Simulation summary

Calculations on Li3NbS3Te (space group R3m) (+2% biaxial strain in the (0001) plane) with DFT-r2SCAN yield a cell parameter a of 9.208 Å, a lattice parameter c of 9.826 Å, a theoretical density of 2.330 g/cc, a ⟨dNN⟩ of 2.389 Å, a shortest Te–neighbor distance in the first coordination shell of 2.618 Å and a longest Te bond length in the first coordination shell of 2.946 Å.
With r2SCAN+rVV10, we obtain for ScGeSe3 (space group #36) a cell parameter a of 3.777 Å, a b-axis lattice constant of 18.91 Å, a lattice parameter c of 6.701 Å, a theoretical density of 4.919 g/cc, a ⟨dNN⟩ of 2.563 Å and a shortest Se–neighbor distance in the first coordination shell of 2.478 Å.
Calculations on Hf2GaSb3 (space group #115) (under an applied pressure of 6 GPa) with DFT-r2SCAN yield a cell parameter a of 3.839 Å, a lattice parameter c of 8.541 Å, a theoretical density of 10.45 g/cc, a ⟨dNN⟩ of 2.851 Å, a shortest Hf–neighbor distance in the first coordination shell of 2.920 Å and a longest Hf bond length in the first coordination shell of 3.027 Å. Experimentally, Hf2GaSb3 (P-4m2) at ambient pressure has a = 3.898, c = 8.627 Å (X-ray powder diffraction).
With DFT-r2SCAN, we obtain for HfAuCu4 (space group #216) (under an applied pressure of 2 GPa) a cell parameter a of 6.863 Å, a theoretical density of 12.94 g/cc, a ⟨dNN⟩ of 2.563 Å, a shortest Hf–neighbor distance in the first coordination shell of 2.846 Å, a longest Hf bond length in the first coordination shell of 2.972 Å and a relative volume change of -1.122 %.
With DFT-r2SCAN, we obtain for CrB-type niobium monoboride (+3% (010) biaxial strain) a cell parameter a of 3.397 Å, a b-axis lattice constant of 8.637 Å, a lattice parameter c of 3.262 Å, a theoretical density of 7.198 g/cc, a ⟨dNN⟩ of 2.193 Å and a shortest Nb–neighbor distance in the first coordination shell of 2.453 Å. In experiments on NbB (Cmcm), a = 3.298, b = 8.724, c = 3.166 Å (diffraction, on the paper's own axes). In experiments on unstrained NbB (orthorhombic, Cmcm), the density is 7.6 g/cm³ (theoretical density).
With DFT-r2SCAN, we obtain for Sr3Ti2ZrO9 (space group P-3m1) (-1.2% biaxial strain in the (0001) plane) a cell parameter a of 5.563 Å, a lattice parameter c of 6.982 Å, a theoretical density of 5.269 g/cc, a ⟨dNN⟩ of 2.112 Å, a shortest Ti–neighbor distance in the first coordination shell of 1.930 Å and a longest Ti bond length in the first coordination shell of 1.963 Å.
With DFT-r2SCAN, we obtain for CdSnPAs (space group #24) (+2% (100) biaxial strain) a cell parameter a of 5.860 Å, a b-axis lattice constant of 6.183 Å, a lattice parameter c of 12.06 Å, a theoretical density of 5.121 g/cc, a ⟨dNN⟩ of 2.582 Å and a shortest P–neighbor distance in the first coordination shell of 2.553 Å.
With DFT-r2SCAN, we obtain for Cs2ThI6 (space group #164) a cell parameter a of 8.566 Å, a lattice parameter c of 7.011 Å, a theoretical density of 4.694 g/cc, a ⟨dNN⟩ of 3.317 Å and a mean nearest-neighbour distance of I of 3.071 Å.
With DFT-r2SCAN, we obtain for Cu2ZnGeTe4 (space group #121) a cell parameter a of 6.027 Å, a lattice parameter c of 11.98 Å, a theoretical density of 5.918 g/cc, a ⟨dNN⟩ of 2.580 Å and an average distance between Te and its 4 nearest neighbours of 2.606 Å. Measurements on it find a = 5.954 Å (reported as stannite, Cu/Zn disorder likely, X-ray diffraction) and a density of 6.067 g/cm³ (stannite, 300 K, X-ray).
With DFT-HSE06, we obtain for tetragonal lanthanum vanadate (space group #141) a cell parameter a of 7.465 Å, a lattice parameter c of 6.511 Å, a theoretical density of 4.647 g/cc and a ⟨dNN⟩ of 1.830 Å. Experiment gives LaVO4 (I41/amd) a = 7.457, c = 6.548 Å (powder).
With DFT-r2SCAN, we obtain for monoclinic zirconia (space group #14) a cell parameter a of 5.154 Å, a b-axis lattice constant of 5.226 Å, a lattice parameter c of 5.331 Å, a theoretical density of 5.778 g/cc, a ⟨dNN⟩ of 2.087 Å and a conventional-cell β of 99.41 degrees. As measured, it has a = 5.151, b = 5.212, c = 5.317 Å (high-resolution neutron powder diffraction, on the paper's own axes) and a density of 5.85 g/cm³ (baddeleyite).
Calculations on BaFeRhP2 (space group #119) (uniaxial strain ε = +0.5% along [001]) with DFT-r2SCAN yield a cell parameter a of 3.871 Å, a lattice parameter c of 12.65 Å, a theoretical density of 6.271 g/cc, a ⟨dNN⟩ of 2.490 Å, a shortest Ba–neighbor distance in the first coordination shell of 3.379 Å and a longest Ba bond length in the first coordination shell of 4.346 Å.
Calculations on Ta2Fe3Ni (space group #166) with DFT-r2SCAN yield a cell parameter a of 4.726 Å, a lattice parameter c of 12.07 Å, a theoretical density of 12.55 g/cc, a ⟨dNN⟩ of 2.514 Å and an average distance between Fe and its 6 nearest neighbours of 2.385 Å.
Calculations on ScIn2AlN4 (space group P2/m) with DFT-r2SCAN yield a cell parameter a of 5.489 Å, a b-axis lattice constant of 3.180 Å, a lattice parameter c of 5.495 Å, a theoretical density of 6.563 g/cc, a ⟨dNN⟩ of 2.192 Å and a conventional-cell β of 109.4 degrees.
Calculations on ordered Mg0.25Zn0.75O (space group #65) with DFT-r2SCAN yield a cell parameter a of 6.019 Å, a b-axis lattice constant of 8.513 Å, a lattice parameter c of 3.015 Å, a theoretical density of 6.113 g/cc, a ⟨dNN⟩ of 2.119 Å and a shortest O–neighbor distance in the first coordination shell of 2.108 Å.
Calculations on LaLuNb2O8 (space group Cm) (-1% biaxial strain in the (001) plane) with DFT-r2SCAN yield a cell parameter a of 14.78 Å, a b-axis lattice constant of 3.852 Å, a lattice parameter c of 5.569 Å, a theoretical density of 6.578 g/cc, a ⟨dNN⟩ of 1.989 Å and a shortest O–neighbor distance in the first coordination shell of 1.819 Å.